WC run on willemite-II silicon nitride, nitrogen-site sulfur, 1 of 16 replaced finished: calculated widest gap near the Fermi level = 2.858 eV, calculated gap between filled and empty levels = 0.000 eV [observed: undoped Si3N4 (amorphous): band gap = 5.0 eV (stoichiometric)]
PBEsol run on InGaSe2, Pb substituting for In in a sheet, 1 in 9 (remark: doubtful: the moment doesn't fit the electron count, so bands are partly filled on this k-mesh) finished: calculated widest gap near the Fermi level = 1.194 eV, calculated gap between filled and empty levels = 0.000 eV
rSCAN run on ordered Cs0.25Rb0.75Au in P4/mmm, tetragonal, gold-site cadmium, 25% Cd doping finished: calculated widest gap near the Fermi level = 0.213 eV, calculated gap between filled and empty levels = 0.000 eV
LDA run on Ga3AsN2 in Cmc21, orthorhombic finished: calculated widest gap near the Fermi level = 1.345 eV, calculated gap between filled and empty levels = 1.345 eV
LDA run on BN in I-4m2, S substituting for N, under -2% of biaxial strain in the (001) plane, 1 in 16 finished: calculated widest gap near the Fermi level = 3.445 eV, calculated gap between filled and empty levels = 0.000 eV [observed: undoped BN (hexagonal (h-BN), P63/mmc): band gap = 5.8 eV (reflection)]
PBEsol run on α-lithium nitride, neutral vacant nitrogen site, 32 atoms/cell finished: calculated widest gap near the Fermi level = 0.299 eV, calculated gap between filled and empty levels = 0.000 eV [observed: undoped Li3N (hexagonal alpha-Li3N, P6/mmm): band gap = 2.18 eV (single crystal, optical measurement)]
PBEsol run on Rb3NbO8 in I-42m, P substituting for O (site 1 of 2), 1 in 16 finished: calculated widest gap near the Fermi level = 0.872 eV, calculated gap between filled and empty levels = 0.872 eV
LDA run on As4P3Br3, neutral vacant arsenic site (next to 4 P) in a sheet, 30 atoms/cell finished: calculated widest gap near the Fermi level = 0.968 eV, calculated gap between filled and empty levels = 0.000 eV
HSE06 run on ordered Si0.5Ge0.5 in P3m1, trigonal, neutral antisite germanium on the silicon sublattice (site 3 of 4), 32 atoms/cell finished: calculated widest gap near the Fermi level = 0.877 eV, calculated gap between filled and empty levels = 0.877 eV [observed: Si0.5Ge0.5 (alloy, amorphous): optical gap = 1.45 eV (film, hydrogenated a-Si,Ge:H, about 50 at.% Ge, glow discharge, Tauc plot)]
HSE06@PBE run on ordered In0.4Al0.6P in Cm, monoclinic finished: calculated widest gap near the Fermi level = 2.260 eV, calculated gap between filled and empty levels = 2.260 eV
PW91 run on GaAl5As6 in Cm finished: calculated widest gap near the Fermi level = 1.071 eV, calculated gap between filled and empty levels = 1.071 eV
PBE+D3(BJ) run on ordered W0.75Mo0.25S0.5Se1.5 in P3m1, trigonal finished: calculated widest gap near the Fermi level = 0.672 eV, calculated gap between filled and empty levels = 0.672 eV
PBE run on GaB3P4 in P-43m, cubic, neutral vacant gallium site, 32 atoms/cell finished: calculated widest gap near the Fermi level = 0.277 eV, calculated gap between filled and empty levels = 0.000 eV
HSE06@PBE run on monoclinic HfO2 in P21/c, neutral O vacancy (3-fold site), 24-atom cell finished: calculated widest gap near the Fermi level = 3.616 eV, calculated gap between filled and empty levels = 1.902 eV [observed: undoped HfO2 (monoclinic, P21/c): band gap = 5.7 eV]
PBEsol run on MgZn4S4Se in R3m, neutral Zn vacancy (site 3 of 4), 30-atom cell (remark: doubtful: the moment doesn't fit the electron count, so bands are partly filled on this k-mesh) finished: calculated widest gap near the Fermi level = 1.857 eV, calculated gap between filled and empty levels = 0.000 eV
PBEsol run on HgBe3S4 in Cm, monoclinic finished: calculated widest gap near the Fermi level = 1.730 eV, calculated gap between filled and empty levels = 1.730 eV